Computed values

DFT-PBE run on TiZr₂Al (space group Fm3̄m) (remark: not the ground state) finished: D_calc = 5.346 g/cc, average nearest-neighbour interatomic distance = 2.961 Å, lattice constant a = 6.838 Å, ⟨d_NN⟩ (Ti site, 8-fold coordination) = 2.961 Å; vs measured: a = 6.842 Å
DFT-PBEsol run on rock-salt AgF (space group Fm-3m), -1% biaxial strain in the (110) plane finished: D_calc = 7.247 g/cc, average nearest-neighbour interatomic distance = 2.415 Å, shortest F nearest-neighbour distance = 2.415 Å, longest F–neighbour distance in the first coordination sphere = 2.454 Å, strain perpendicular to the (110) plane = 2.105 %; vs measured: unstrained AgF (rock salt (B1), Fm-3m): density 7.076 g/cm³